Calculated properties

## Hf2ZrRuN4 in P4mm
DFT (PBEsol) results
lowest optical phonon at the zone centre (negative if imaginary): -202.0 cm⁻¹

## Re3S4SeTe in Cm
HSE06+D3(BJ) results
computed band gap: 0.00 eV

## HgPbSSe in P63mc
DFT (PBEsol) results
volume: 31.0 Å³/atom

## CsLi2BiBr6 in R-3, -0.5% biaxial strain in the (10-10) plane
hybrid DFT (HSE06) results
computed smallest direct gap: 4.304 eV

## Y2Rh2Cu in Immm
DFT (PBEsol) results
density: 7.910 g/cm³
mean distance to the nearest neighbour: 2.651 Å
lattice constant a: 4.112 Å
lattice constant b: 5.696 Å
lattice constant c: 8.015 Å
mean distance from the Rh site to its 10 nearest neighbours: 2.822 Å

## MgLa2ZrO6 in R-3, lattice parameters set to MgLa2TiO6 values
hybrid DFT (HSE06) results
mean distance to the nearest neighbour: 2.066 Å
mean distance from the Zr site to its 6 nearest neighbours: 2.035 Å

## Cd2Be2S3Se in Amm2
hybrid DFT (HSE06) results
computed band gap: 2.52 eV

## TiNbWAl in P4mm, at 2.5 GPa
DFT (PBEsol) results
remark: without LO-TO splitting
highest zone-center phonon frequency: 318 cm-1

## CsRb3Pt2H4 in Amm2
hybrid DFT (HSE06) results
computed band gap: 1.95 eV

## Sn6STe5 in P-3m1, -4.5% biaxial strain in the (10-10) plane, other dimensions held
DFT (PBEsol) results
remark: doubtful: differences from other cells or methods may come from unequal k-meshes, smearings or other settings
lowest optical phonon at the zone centre (negative if imaginary): 38.76 cm⁻¹

## LaPtGe2Sn in I4mm
rev-vdW-DF2 results
lowest optical phonon at the zone centre (negative if imaginary): 48.13 cm⁻¹

## LuBrI2 in P21/m, ε_biax = +1.5% in the (010) plane, all other strains zero
DFT (LDA) results
computed smallest direct gap: 2.392 eV

## solid hydrogen peroxide (HO), (110) in-plane biaxial strain of +1.6%
rVV10 results
computed band gap: 4.32 eV

## NbMoSeTe3 in P3m1, (0001) in-plane biaxial strain of +3%
r2SCAN+rVV10 results
remark: doubtful: two programs disagree under rVV10
net magnetic moment: 0.14 μB/atom

## GePtO4 in Cmmm, lattice parameters set to SnPtO4 values
DFT (r2SCAN) results
mean distance to the nearest neighbour: 2.012 Å
mean distance from the Ge site to its 6 nearest neighbours: 2.002 Å

## AgCo2Al3 in P4/mmm
DFT (PBEsol) results
remark: without LO-TO splitting
highest zone-center phonon frequency: 374 cm-1

## Cs2SrMnBr6 in P-3m1
DFT (LDA) results
computed band gap: 1.72 eV

## Ag2TaAsO6 in P-1
DFT (r2SCAN) results
remark: without LO-TO splitting
highest zone-center phonon frequency: 916 cm-1

## HfPtS2Se2 in C2/m
optB88-vdW results
lowest optical phonon at the zone centre (negative if imaginary): -86.30 cm⁻¹

## Ru2IrAg in Pmmm
MACE-MPA-0 (machine-learned potential) results
shear modulus (Hill average): 100.9 GPa
Young's modulus (Hill average): 259.7 GPa
Poisson's ratio (Hill average): 0.287
longitudinal speed of sound in a polycrystal: 4.894 km/s
transverse speed of sound in a polycrystal: 2.676 km/s
elastic Debye temperature: 361.9 K

## ZnCdO2 in P-4m2
r2SCAN+D3(BJ) results
energy of mixing from ZnO and CdO in the F-43m structure: 22.86 meV/atom

## ZrTaFeAl3 in R3m
hybrid DFT (HSE06) results
volume: 16.1 Å³/atom

## TeO2 (tellurium(IV) oxide) in C2, (100) in-plane biaxial strain of +3%
PET-OMAD-S+D3(BJ) (machine-learned potential) results
remark: doubtful: it relaxed to a cell whose proportions differ from the given one's by over 8%
volume: 14.8 Å³/atom
observed: unstrained TeO2 (P41212): volume 14.66 Å³/atom (diffraction)

## BaBe2As2 in I4/mmm
DFT (r2SCAN) results
lowest optical phonon at the zone centre (negative if imaginary): 82.25 cm⁻¹

## Ba2Al3Si in P-6m2
AM05 results
remark: doubtful: it includes the strain energy of another functional's geometry
formation energy: -0.22 eV/atom

## ZnO2 (zinc dioxide) in Pa-3, (001) in-plane biaxial strain of +2%
DFT (r2SCAN) results
volume: 9.9 Å³/atom

## Na3TeO3F3 in R3
MS0 results
mean electron effective mass: 0.72 m_e

## ZnHg3Te4 in Amm2
DFT (PBEsol) results
remark: without LO-TO splitting
highest zone-center phonon frequency: 160 cm-1

## AuF2 (gold(II) fluoride) in Cmce, under uniaxial strain of -2% in the [001] direction
LDA (VWN) results
density of states within about 0.2 eV of the Fermi level: 0.489 states/eV per atom

## Cd3Mn3Se4Te2 in P3m1
DFT (PBEsol) results
remark: not the ground state
volume: 28.2 Å³/atom

## Ba2ScAgO4 in P4/mmm
DFT (r2SCAN) results
volume: 17.9 Å³/atom

## AgGaP2Se6 in C2
HSE06+D3(BJ) results
volume: 22.5 Å³/atom
observed: AgGaP2Se6 (P-31c): volume 23.44 Å³/atom (diffraction)